Computed values

compound & symmetry & system & method & remark & result & expt. \\
\hline
K2PtH4 & P42/mnm & (100) surface, 5.6 Å film & TM & - & ionization potential (IP) 4.69 eV & - \\
rhombohedral LaNiO3 & R-3c & - & PBEsol & - & calculated energy gap 0.00 eV & band gap = 0 eV (a metal, no gap) \\
tetragonal Zr2ZnPd8Ag & I4mm & two widely spaced dopants & r2SCAN+SOC & - & density of states N(E) averaged over approximately EF ± 0.4 eV 0.200 states/eV per atom & - \\
hexagonal MoAl5 & P6322 & lithium substituting for aluminum (Li(Al)) (site 2 of 3), 10% Li doping & PBEsol & - & density of states N(E) averaged over approximately EF ± 0.4 eV 0.515 states/eV per atom & - \\
monoclinic CdGePAs & Cc & - & N12 & doubtful: it includes the strain energy of another functional's geometry & formation energy -0.07 eV/atom & - \\
trigonal W2MoVTe8 & P3m1 & bismuth substituting for tellurium (Bi(Te)) (site 3 of 8), 1/24 substitution & SevenNet-l3i5 (machine-learned potential) & doubtful: it includes the strain energy of another functional's geometry & energy of substitution 1.22 eV & - \\
rhombohedral ZnIrF6 & R-3 & neutral iridium-on-zinc antisite (Ir(Zn)), 32-atom cell, μi = μi(pure element) & MACE-MPA-0 (machine-learned potential) & - & formation energy E_f 4.22 eV & - \\
Ag7Cu2 & R-3 & Cd substituting for Cu, 1 in 8 & r2SCAN & - & lattice constant a 4.947 Å; c 20.74 Å; average distance from the dopant site to its 12 nearest neighbors 2.889 Å; volumetric strain based on volume per atom 1.314 % & - \\
rhombohedral FeCoPtNi & R3m & - & PBEsol & - & net spin moment 1.31 μ_B/atom & Fe0.25Co0.25Ni0.25Pt0.25 (alloy, Fm-3m): saturation moment per atom = 1.464 μB (magnetization isotherm at 50 K) \\
orthorhombic Co5CuAl6 & Cmmm & - & PBEsol & - & net spin moment 0.05 μ_B/atom & - \\
SnWMoS6 & - & neutral S vacancy (next to 1 Sn and 2 W) in a sheet, 27-atom cell & LAK & - & electron affinity χ 4.94 eV & - \\
trigonal ScNi2P2 & P-3m1 & niobium substituting for scandium (Nb(Sc)), 1/6 substitution & AM05 & doubtful: it includes the strain energy of another functional's geometry & energy of substitution 0.90 eV & - \\